hybrid DFT (HSE06) run on trigonal ZnCd5Se2Te4 in P3m1, trigonal finished: calculated VBM–CBM gap = 1.14 eV
TASK run on AgCuF6 in R-3, +2.4% biaxial strain in the (11-20) plane finished: calculated VBM–CBM gap = 0.68 eV
hybrid DFT (HSE06) run on monoclinic Ba3SrCd2Sb4 in Cm, monoclinic finished: calculated VBM–CBM gap = 1.12 eV
hybrid DFT (HSE06) run on triclinic TlGaCl3F3 in P1, triclinic finished: calculated VBM–CBM gap = 2.45 eV
BEEF-vdW run on trigonal Hf2SSe2Te in P3m1, trigonal finished: calculated VBM–CBM gap = 0.00 eV
PBEsol+DMFT run on monoclinic FeTaSe3 in P2_1/m, monoclinic (remark: not the ground state) finished: calculated VBM–CBM gap = 0.00 eV
DFT-PBEsol run on monoclinic CaYCo2Ge2 in C2/m, monoclinic finished: calculated VBM–CBM gap = 0.00 eV
hybrid DFT (HSE06) run on Cd2SeS in P-4m2, 4 + 4 superlattice finished: calculated VBM–CBM gap = 1.68 eV
HLE16 run on wurtzite InP finished: calculated VBM–CBM gap = 1.26 eV [observed: InP (P63mc): band gap 1.42 eV (nanostructure, 300 K, photoluminescence)]
hybrid DFT (HSE06) run on delafossite InCuO2 finished: calculated VBM–CBM gap = 1.71 eV
hybrid DFT (HSE06) run on orthorhombic ordered WSi0.75Ge1.25 in Imm2, orthorhombic, P = 10 GPa finished: calculated VBM–CBM gap = 0.00 eV
hybrid DFT (HSE06) run on cubic SrSnF6 in Fm-3m, cubic finished: calculated VBM–CBM gap = 8.04 eV
rev-vdW-DF2 run on pyrite-type PtP2 in Pa-3 finished: calculated VBM–CBM gap = 1.15 eV
HISS+SOC run on monoclinic YScAu2O6 in P2/m, monoclinic finished: calculated VBM–CBM gap = 2.42 eV
hybrid DFT (HSE06) run on TaMoAu2 in Cmmm finished: calculated VBM–CBM gap = 0.00 eV
HSE06+D3(BJ) run on triclinic TiBrCl2 in P1, triclinic finished: calculated VBM–CBM gap = 2.33 eV